Calculated properties

DD-RSH-CAM gives MgHgZnSe3 [P3m1] a calculated widest gap near the Fermi level of 1.628 eV and a calculated gap between filled and empty levels of 1.628 eV.
HSE06 hybrid DFT predicts that Al6As5Sb [P-4m2] has a calculated widest gap near the Fermi level of 1.734 eV and a calculated gap between filled and empty levels of 1.734 eV.
DD-r2SCANH predicts that Tl5Te2Br [I4/mcm] has a calculated widest gap near the Fermi level of 0.731 eV and a calculated gap between filled and empty levels of 0.731 eV.
HSE06 hybrid DFT gives Ge substituting for Ti in ramsdellite TiO2 [Pnma] (1 in 8) a calculated widest gap near the Fermi level of 4.200 eV and a calculated gap between filled and empty levels of 4.200 eV. Experimentally, TiO2 (TiO2(B)) has a band gap of 3.0 eV (n-type).
WC gives a zinc substitutional on aluminum in Al2CS [P-4m2] (1 in 16) a calculated widest gap near the Fermi level of 0.400 eV and a calculated gap between filled and empty levels of 0.000 eV.
HISS predicts that a neutral V vacancy in VNbO4 [C2/c] (24-atom cell) has a calculated widest gap near the Fermi level of 3.663 eV, a calculated gap between filled and empty levels of 3.663 eV, a net spin moment of the cell of 3 μB and a largest spin moment on one atom of 0.853 μB.
MS0 gives a neutral cadmium monovacancy (site 3 of 4) in Mg2Cd4ZnSe7 [R3m] (42-atom cell) (remark: doubtful: the moment doesn't fit the electron count, so bands are partly filled on this k-mesh) a calculated widest gap near the Fermi level of 0.953 eV and a calculated gap between filled and empty levels of 0.000 eV.
HSE06 hybrid DFT gives an indium substitutional on lead (site 4 of 4) in Pb4Sn3Se2Te5 [Cm] (1 in 12) a calculated widest gap near the Fermi level of 0.299 eV and a calculated gap between filled and empty levels of 0.000 eV.
HSE06 hybrid DFT predicts that a neutral tin monovacancy in Cs2SnBrI3 [Immm] (35-atom cell) has a calculated widest gap near the Fermi level of 2.156 eV and a largest spin moment on one atom of 0.001 μB.
HSE06 hybrid DFT predicts that a potassium substitutional on rubidium in RbCu2VS4 [Ama2] (1 in 4) has a calculated widest gap near the Fermi level of 2.180 eV and a calculated gap between filled and empty levels of 2.180 eV. As measured, undoped RbCu2VS4 (Ama2) has a band gap of 1.45 eV (optical measurement).
HSE06 hybrid DFT predicts that Sn substituting for B (site 5 of 5) in MgB7 [Imma] (1 in 56) has a calculated widest gap near the Fermi level of 1.281 eV and a calculated gap between filled and empty levels of 0.000 eV. When undoped MgB7 (Imma) is measured, the band gap is 1.9 eV (single crystal, UV-vis spectroscopy).
PBE0 predicts that a neutral scandium monovacancy (site 2 of 2) in Sc3Ga2Al3P8 [Cmm2] (32-atom cell) (remark: doubtful: the cell, or its vacuum, may be too small for this result) has a calculated widest gap near the Fermi level of 0.747 eV, a calculated gap between filled and empty levels of 0.000 eV, a net spin moment of the cell of 0.000 μB and a largest spin moment on one atom of 0.000 μB.
HSE06 hybrid DFT gives Na2AcYSe4 [P2/m] a calculated widest gap near the Fermi level of 2.950 eV and a calculated gap between filled and empty levels of 2.950 eV.
r2SCAN meta-GGA predicts that a neutral oxygen monovacancy (site 3 of 8) in Ti3SiO8 [Pm] (24-atom cell) (remark: doubtful) has a calculated widest gap near the Fermi level of 1.569 eV.
DSH gives a neutral O interstitial in InGa7P5As3 [Pm] (32-atom cell) a calculated widest gap near the Fermi level of 1.922 eV and a calculated gap between filled and empty levels of 1.922 eV.
r2SCAN meta-GGA gives a neutral selenium monovacancy in Mg3CdSe4 [P-43m] (32-atom cell) a calculated widest gap near the Fermi level of 2.433 eV and a calculated gap between filled and empty levels of 2.433 eV.
HSE06 hybrid DFT predicts that rhombohedral bismuth iron oxide has a calculated widest gap near the Fermi level of 3.334 eV, a calculated gap between filled and empty levels of 3.334 eV and a largest spin moment on one atom of 4.120 μB. Measurements on it find an ordered moment of 3.7 μB (perovskite, for Fe, neutron diffraction).
EV93 gives In2Al4AsSb5 [P1] a calculated widest gap near the Fermi level of 0.691 eV and a calculated gap between filled and empty levels of 0.691 eV.
DFT (PBEsol) gives a lead substitutional on aluminum in Ga3AlBAs5 [Imm2] (1 in 5) a calculated widest gap near the Fermi level of 0.417 eV and a calculated gap between filled and empty levels of 0.000 eV.
DD-PBE0 predicts that Be2GeSiP4 [I-4] has a calculated widest gap near the Fermi level of 1.426 eV and a calculated gap between filled and empty levels of 1.426 eV.
r2SCAN meta-GGA predicts that Ga substituting for Zn (4-fold site) in Zn4As2Se [Cmcm] (1 in 16) has a calculated widest gap near the Fermi level of 0.504 eV and a calculated gap between filled and empty levels of 0.000 eV.
DFT (PBEsol) predicts that neutral fluorine in an interstitial position in Ca4GeSe5 [I4] (30-atom cell) has a calculated widest gap near the Fermi level of 1.566 eV and a calculated gap between filled and empty levels of 0.000 eV.
HSE06 hybrid DFT predicts that a bismuth substitutional on tin in stannite-type Cu2HgSnSe4 (1 in 5) has a calculated widest gap near the Fermi level of 0.615 eV and a calculated gap between filled and empty levels of 0.000 eV. Experiment gives undoped Cu2HgSnSe4 (tetragonal, I-42m) a band gap of 0.17 eV.
HSE06 hybrid DFT predicts that a bromine substitutional on chlorine in CsVCl6 [F-43m] (1 in 24) has a calculated widest gap near the Fermi level of 1.847 eV and a calculated gap between filled and empty levels of 1.847 eV.
DSH gives a carbon substitutional on nitrogen (site 7 of 8) in InGaAl2N4 [P3m1] (1 in 24) (remark: doubtful: the run may have ended in a false, metastable or unconverged electronic or spin state) a calculated widest gap near the Fermi level of 0.974 eV, a net spin moment of the cell of 0.000 μB and a largest spin moment on one atom of 0.000 μB.
PBE0 gives C substituting for N (next to 1 Zr) in Ba2ZrTiN4 [P4mm] (1 in 16) (remark: doubtful) a calculated widest gap near the Fermi level of 0.881 eV and a net spin moment of the cell of 1 μB.
PBEsol0 predicts that neutral antisite arsenic on the phosphorus sublattice (site 1 of 2) in In4Ga3P2As5 [R3m] (42-atom cell) has a calculated widest gap near the Fermi level of 1.039 eV and a calculated gap between filled and empty levels of 1.039 eV.
AK13 predicts that neutral hydrogen in an interstitial position in Cd3Zn3S2Se4 [Pm] (24-atom cell) has a calculated widest gap near the Fermi level of 2.016 eV and a calculated gap between filled and empty levels of 0.000 eV.
HSE06 hybrid DFT gives neutral antisite gold on the cadmium sublattice in CsAuCdSe2 [C2/m] (30-atom cell) a calculated widest gap near the Fermi level of 2.091 eV and a calculated gap between filled and empty levels of 0.000 eV.
HSE06 hybrid DFT gives Na2GeHfSe4 [P2/m] a calculated widest gap near the Fermi level of 0.909 eV and a calculated gap between filled and empty levels of 0.909 eV.
DFT-LDA predicts that a molybdenum substitutional on magnesium in chalcopyrite magnesium silicon diphosphide (1 in 16) (remark: doubtful) has a calculated widest gap near the Fermi level of 0.735 eV. As measured, undoped MgSiP2 (chalcopyrite, I-42d) has a band gap of 2.34 eV (UV-vis-NIR transmittance).
HSE06 hybrid DFT predicts that Be2Cd2Zn3S7 [Cm] has a calculated widest gap near the Fermi level of 3.249 eV and a calculated gap between filled and empty levels of 3.249 eV.